DFT results

Task: estimate the BEEF-vdW result for BaNi2P4 (I4/mmm).
Answer: volume per atom 18.0 A^3/atom

Q: What does HSE06 hybrid DFT give for AsNb3Sb3Ta (Pmm2)?
A: The volume per atom is 20.0 A^3/atom.

Q: What does r2SCAN+rVV10 give for BaHgNaSb (F-43m)?
A: The volume per atom is 31.9 A^3/atom.

Q: What does r2SCAN meta-GGA give for MgHfN2 (R-3m)?
A: The volume per atom is 11.1 A^3/atom.

Q: What does HSE06 hybrid DFT give for Ca4ClIN2 (P-6m2) (uniaxial [11-20] strain of -3%)?
A: The volume per atom is 20.6 A^3/atom.

Q: What does SevenNet-0 (machine-learned potential) give for AcHNaP (P4/nmm)?
A: The volume per atom is 21.1 A^3/atom.

Q: What does HSE06 hybrid DFT give for GaPPt5 (P4/mmm) (uniaxial [110] strain of -3%)?
A: The volume per atom is 14.7 A^3/atom.

Task: estimate the DFT (PBEsol) result for Ba3N2OZn (P4/mmm).
Answer: volume per atom 21.4 A^3/atom

Q: What does rigid-ion Morse (force field) give for tristrontium aluminate (I4/mmm)?
A: The volume per atom is 13.1 A^3/atom.

Q: What does DFT (PBEsol) give for BaCo2F6 (P-31m) (+0.8% uniaxial strain along [11-20])?
A: The volume per atom is 15.3 A^3/atom.

Q: What does r2SCAN meta-GGA give for 3R-copper gallium oxide (2.5 GPa)?
A: The volume per atom is 10.7 A^3/atom.
Experimentally, CuGaO2 (R-3m) at ambient pressure has a volume of 11.32 Å³/atom (diffraction).

Task: estimate the BEEF-vdW result for Br6KNaPb2 (R3) (uniaxial [1-100] strain of +1.6%).
Answer: volume per atom 38.0 A^3/atom

Q: What does DFT-LDA give for AlB2N3 (P3m1) (10 GPa)?
A: The volume per atom is 7.0 A^3/atom.

Q: What does r2SCAN+rVV10 give for CGe3 (P63mc)?
A: The volume per atom is 17.0 A^3/atom.

Task: estimate the DFT (PBEsol) result for TaSi2C3 (P3m1) (+2% uniaxial strain along [0001]).
Answer: volume per atom 11.7 A^3/atom

Q: What does PET-OMat-S (machine-learned potential) give for Pt8Ta (I4/mmm) (uniaxial [100] strain of +0.8%)?
A: The volume per atom is 15.8 A^3/atom.

Q: What does HSE06 hybrid DFT give for NbPdPtRh (I-4m2)?
A: The volume per atom is 15.0 A^3/atom.

Task: estimate the PET-OMAD-S (machine-learned potential) result for RhSn2 (I4/mcm).
Answer: volume per atom 19.3 A^3/atom
Measurements on it find a volume of 19.37 Å³/atom (diffraction).

Q: What does TM give for C3NTi4 (Cmmm)?
A: The volume per atom is 9.9 A^3/atom.

Task: estimate the DFT (PBEsol) result for IrKSe2 (R3m).
Answer: volume per atom 22.7 A^3/atom

Task: estimate the PBEsol+D3(BJ) result for Hg2PbTe4Zn (P-4m2).
Answer: volume per atom 34.9 A^3/atom

Task: estimate the SOGGA result for GeSi4Sn3 (P2) (uniaxial [001] strain of +1.2%).
Answer: volume per atom 25.1 A^3/atom

Q: What does DFT (PBEsol) give for HgTe2Zn (P-4m2) (+1.5% isotropic strain within the (001) plane)?
A: The volume per atom is 31.4 A^3/atom.

Task: estimate the DFT (PBEsol) result for CsPbCO3F (P-6m2) (+1.5% biaxial strain in the (0001) plane).
Answer: volume per atom 18.1 A^3/atom
Experiment gives unstrained CsPbCO3F (P-6m2) a volume of 18.35 Å³/atom (293 K, diffraction).